First-principles data

1. Ca3Cd2As4 (C2/m): PET-OMat-S (machine-learned potential) atomic volume 24.7 Å³/atom
2. Li<sub>3</sub>PS<sub>4</sub> (#215): HSE06 hybrid DFT atomic volume 27.0 Å³/atom
3. Cu2S (Pn-3m): DFT-LDA atomic volume 19.0 Å³/atom; vs lab value: Cu2S (P43212): volume = 15.02 Å³/atom (diffraction)
4. perovskite KZnF3 (Pm-3m), -1.5% biaxial strain in the (001) plane: PET-OMAD-S (machine-learned potential) atomic volume 13.1 Å³/atom; vs lab value: unstrained KZnF3 (Pm-3m): volume = 13.29 Å³/atom (diffraction)
5. In<sub>6</sub>Ir (#123), -1.5% biaxial strain in the (110) plane: HISS atomic volume 23.3 Å³/atom
6. B<sub>2</sub>InN<sub>2</sub>P (#156): r²SCAN+D3(BJ) atomic volume 12.3 Å³/atom
7. C<sub>2</sub>SbTeTi<sub>4</sub> (#187): rVV10 atomic volume 15.5 Å³/atom
8. CuIn<sub>4</sub>Ni (#123), at 6 GPa: DFT (PBEsol) atomic volume 18.5 Å³/atom
9. Ba<sub>2</sub>F<sub>6</sub>Zn (#164): r²SCAN+D3(BJ)-ATM atomic volume 14.4 Å³/atom
10. BiSeCl (Cmc21): r²SCAN+D3(BJ)-ATM atomic volume 30.0 Å³/atom
11. ordered Mg<sub>0.2</sub>Zn<sub>0.8</sub>S<sub>0.4</sub>Se<sub>0.6</sub> (#160): PET-OMAD-S+D3(BJ) (machine-learned potential) atomic volume 21.1 Å³/atom
12. MgCd2WO6 (R3), at 5 GPa: MACE-MPA-0+D3(BJ) (machine-learned potential) atomic volume 11.5 Å³/atom
13. CsAlS2 (C2/c): DFT (PBEsol) atomic volume 30.0 Å³/atom
14. NOBrF4 (I4cm), at 3 GPa: r²SCAN+D3(BJ) atomic volume 13.2 Å³/atom
15. AgLiO (#216): MACE-MPA-0 (machine-learned potential) atomic volume 13.5 Å³/atom
16. rutile GeO<sub>2</sub> (#136), -2% uniaxial strain along [110]: DFT (PBEsol) atomic volume 9.3 Å³/atom; vs lab value: unstrained GeO2 (P42/mnm): volume = 9.21 Å³/atom (diffraction)
17. KSrHf2O6 (P4/mmm): DFT (PBEsol) atomic volume 14.0 Å³/atom
18. BeNaP (#194): DFT (PBEsol) atomic volume 16.9 Å³/atom
19. orthorhombic NiGe (Pnma), -2% uniaxial strain along [001]: r²SCAN+rVV10 atomic volume 13.0 Å³/atom; vs lab value: unstrained NiGe (Pnma): volume = 13.40 Å³/atom (diffraction)
20. Ti3Si2 (P4/mbm): PET-OMat-S (machine-learned potential) atomic volume 15.3 Å³/atom
21. Ga3AlP2Sb2 (R3m), -2.4% uniaxial strain along [11-20]: r²SCAN+rVV10 atomic volume 24.0 Å³/atom
22. Ca3AlO (Pm-3m): DFT (PBEsol) atomic volume 22.0 Å³/atom
23. AgAl<sub>2</sub>CuTa<sub>2</sub> (#12): MACE-MPA-0 (machine-learned potential) atomic volume 15.4 Å³/atom
24. Cs2SnBrCl3I2 (Fmm2), +1% biaxial strain in the (100) plane: r2SCAN meta-GGA atomic volume 38.1 Å³/atom